Sr$_{10}$Al$_{2}$ClF$_{25}$ [Fd$\bar{3}$m, no. 227] by r2SCAN → electronic permittivity 2.25, lowest optical vibration at Γ 77 cm⁻¹, highest vibration at Γ, with the longitudinal shift 695 cm⁻¹, mean frequency of the polar vibrations 154 cm⁻¹
(HF)$_{4}$(NF$_{3}$) [P1, no. 1] by optB86b-vdW → energy of formation -1.23 eV per atom
Be$_{4}$Al$_{3}$B$_{4}$ [I4/mmm, no. 139] by PBEsol with the coupling to phonons → Sommerfeld coefficient γ 6.03 mJ/(mol K²)
Li2MoO4 [Fd-3m] by r2SCAN → electronic permittivity 3.30, lowest optical vibration at Γ 128 cm⁻¹, highest vibration at Γ, with the longitudinal shift 923 cm⁻¹
Li3BiBrCl5 [P1] by PBEsol → largest longitudinal piezoelectric stress coefficient e 0.22 C/m², largest longitudinal piezoelectric strain coefficient d 9.5 pC/N, largest longitudinal piezoelectric voltage coefficient g 94.8 mV m/N, largest piezoelectric shear coefficient of any cut 17.0 pC/N, hydrostatic piezoelectric coefficient 4.3 pC/N, largest coupling k² of a plate's longitudinal thickness vibration 1.5 %
LiBe3AlS5 [P21] by r2SCAN → static permittivity 7.2
CsAgCdTe$_{2}$ [P2$_{1}$/c, no. 14] by r2SCAN+rVV10 → volume 33.2 Å³ per atom
Ir$_{3}$Pd$_{3}$Pt$_{4}$H$_{2}$ [P$\bar{4}$m2, no. 115] by PBEsol → volume 12.7 Å³ per atom
RaAgAu [Pmmm, no. 47] by r2SCAN → theoretical band gap 0.00 eV
InSnPS [P3m1, no. 156] by HSE06 → theoretical band gap 1.12 eV
Cs2PbGeBr6 [Fm-3m] by r2SCAN+rVV10 → net moment 0.00 μB per atom
BaCdAs2O7 [P-1] by r2SCAN → density-of-states mass of the electrons 0.41 mₑ, electron mass in the lightest direction 0.36 mₑ, electron mass in the heaviest direction 0.47 mₑ, electrons' distance to the next band at their edge 2.32 eV, density-of-states mass of the holes 6.01 mₑ, hole mass in the lightest direction 1.03 mₑ
MoCoP$_{2}$ [P6$_{3}$/mmc, no. 194] by PBEsol → logarithmic mean energy of the phonons that couple 19.7 meV, London penetration depth without defects 54 nm, coherence length without defects 295 nm, spread of the superconducting gap over the Fermi surface 85 %, product of λ and the phonons' mean square energy 342 meV²
CaPd$_{2}$Ge$_{2}$ [I4/mmm, no. 139], wavelength: 633, thickness: 10 by PBEsol, for the best-conducting or the mean polarisation (remark: above a zero of ε1 at 2.44 eV that is too damped to count) → energy of the lowest plasmon for the best-conducting or the mean polarisation 14.00 eV
beryllium chromate (BeCrO$_{4}$) [P3$_{1}$21, no. 152] by r2SCAN → volume 12.7 Å³ per atom
beryllium tungstate (BeWO$_{4}$) [F$\bar{4}$3m, no. 216] by r2SCAN → volume 19.9 Å³ per atom
CaZn$_{2}$Ge$_{2}$ [I4/mmm, no. 139] by r2SCAN → net moment 0.00 μB per atom
Li$_{2}$Sn$_{2}$S$_{3}$ [R$\bar{3}$m, no. 166] by HSE06 → energy of formation -0.79 eV per atom
TlMgVO$_{4}$ [Pnma, no. 62] by r2SCAN+rVV10 → energy of formation -2.31 eV per atom
PdP4S3 [I-43m] by derived from perturbation theory for the dielectric response (r2SCAN) → largest principal refractive index 2.26, mean Born charge of Pd -2.26 e
MgRh2Zn [Fm-3m] by PBEsol → phonon-limited resistivity at 300 K along the best direction 6.63 μΩ cm, ratio of the highest to the lowest resistivity by direction 1.00, phonon-limited resistivity at 77 K by Ziman's formula 1.22 μΩ cm, rise of the phonon-limited resistivity with temperature at 300 K 0.35 % per K, Drude lifetime of the electrons at 300 K 16.2 fs, plasma energy in PBEsol 6.75 eV
RuP8 [C2/m] by r2SCAN → volume 17.8 Å³ per atom
KNa$_{2}$Sb [Fm$\bar{3}$m, no. 225] by HSE06 → theoretical band gap 1.39 eV [expt.: band gap = 1.0 eV (cubic, p-type photocathode)]
CaPt3P [P4/nmm], wavelength: 800, thickness: 10 by PBEsol → chroma C* 2, share of sunlight that a flat surface absorbs 42 %, transmittance of daylight through a film 10 nm thick 20 %, width of the hyperbolic range of photon energy 0.00 eV, contrast of the reflectance between polarisations at 800 nm 11 points
cesium oxide (Cs$_{2}$O) [R$\bar{3}$m, no. 166] by a calculation of effective masses (r2SCAN on HSE06's structure, without spin-orbit coupling) → hole mass in the lightest direction 3.64 mₑ, hole mass in the heaviest direction 9.09 mₑ, holes' distance to the next band at their edge 0.26 eV, electrons' least distance to the next band, among the states near their edge 2.91 eV, holes' least distance to the next band, among the states near their edge 0.12 eV
Cs$_{2}$RbYF$_{6}$ [Fm$\bar{3}$m, no. 225] by HSE06 → theoretical least direct gap 8.44 eV
delta-cesium tin iodide by r2SCAN+rVV10 → volume 43.4 Å³ per atom [expt.: volume = 43.59 Å³/atom (300 K, diffraction)]
Sr$_{2}$GaNbO$_{6}$ [I4/m, no. 87] by HSE06 → theoretical least direct gap 5.06 eV, density 5.91 g/cm³, energy above competing phases -9 meV/atom [expt.: band gap = 3.8 eV (powder, diffuse reflectance)]
NaMgAs [Pnma, no. 62] by a calculation of effective masses (r2SCAN on HSE06+D3's structure, without spin-orbit coupling) → mean hole mass 0.73 mₑ, density-of-states mass of the electrons 0.15 mₑ, electron mass in the lightest direction 0.15 mₑ, electron mass in the heaviest direction 0.16 mₑ, electrons' distance to the next band at their edge 0.56 eV, density-of-states mass of the holes 1.46 mₑ
Li2Cu2ZrS4 [C2/m] by HSE06 → theoretical least direct gap 0.96 eV
Na2Au [Cmcm] by r2SCAN, from the optical spectrum → plasma energy of the free electrons 3.83 eV
CsAlGeTe3 [Cmcm] by r2SCAN+rVV10 → net moment 0.00 μB per atom